DFT results

zinc metasilicate [R32] by PBEsol → bulk modulus B_0 231 GPa; vs experimental value: ZnSiO3 (ilmenite): bulk modulus 216 GPa (K' assumed 4, static compression XRD)
hexagonal diamond tin [P63/mmc] by GFN1-xTB (tight binding) → bulk modulus B_0 58 GPa; vs experimental value: Sn (I41/amd): bulk modulus 53 GPa
Y2InAl2N5 [R3m] by MACE-MPA-0+D3(BJ) (machine-learned potential) → bulk modulus B_0 191 GPa
PbSiGe2 [P-4m2], keeping the SnSiGe2 lattice by PBEsol (remark: doubtful: differences from other cells or methods may come from unequal k-meshes, smearings or other settings) → bulk modulus B_0 69 GPa
ordered Sn0.5Ge0.25Si0.25 [P-4m2] by PBE+D3 → bulk modulus B_0 50 GPa
NbAl [Cmmm] by PET-OMat-S (machine-learned potential) → bulk modulus B_0 147 GPa
Sc2Ga2AlN5 [R3m] by MACE-MPA-0 (machine-learned potential) → bulk modulus B_0 213 GPa
Pb2CGe [P-4m2] by MACE-MPA-0 (machine-learned potential) → bulk modulus B_0 55 GPa
MnCo3 [Pm-3m] by PBEsol → bulk modulus B_0 186 GPa
InTe [R3m] by PBE+D3(BJ) → bulk modulus B_0 24 GPa; vs experimental value: InTe (I4/mcm): bulk modulus 28.7 GPa (high-pressure diffraction)
KBaPbNbO6 [F-43m] by MACE-MPA-0 (machine-learned potential) → bulk modulus B_0 126 GPa
Sc2InGaSe6 [R3] by vdW-DF-cx → bulk modulus B_0 68 GPa
TiNbCo4Al2 [R-3m] by PET-OMat-S (machine-learned potential) → bulk modulus B_0 179 GPa
Na2Nb3S6Te [P-62m] by PET-OMAD-S (machine-learned potential) → bulk modulus B_0 68 GPa
CdMg4SSe4 [Imm2] by PBEsol → bulk modulus B_0 50 GPa
osmium diselenide [Pnnm] by PBEsol → bulk modulus B_0 163 GPa
In4C3N [Pm-3m] by PET-OMat-S (machine-learned potential) → bulk modulus B_0 136 GPa
TaW2N3 [P-6m2] by PET-OMat-S (machine-learned potential) → bulk modulus B_0 342 GPa
Rb4SnS4 [P-43m], keeping the Cs4SnS4 lattice by PBEsol → bulk modulus B_0 6 GPa
Ga2AlBAs4 [P3m1] by PET-OMAD-S (machine-learned potential) → bulk modulus B_0 75 GPa
ordered Mg0.75Zn0.25O [Cmmm] by PET-OMAD-S (machine-learned potential) → bulk modulus B_0 171 GPa
Sc2InAlN4 [Cmmm] by SevenNet-l3i5 (machine-learned potential) → bulk modulus B_0 199 GPa
Ru2FeV [Fm-3m] by PBEsol → bulk modulus B_0 253 GPa
In3P2As [Cm] by GFN1-xTB (tight binding) → bulk modulus B_0 62 GPa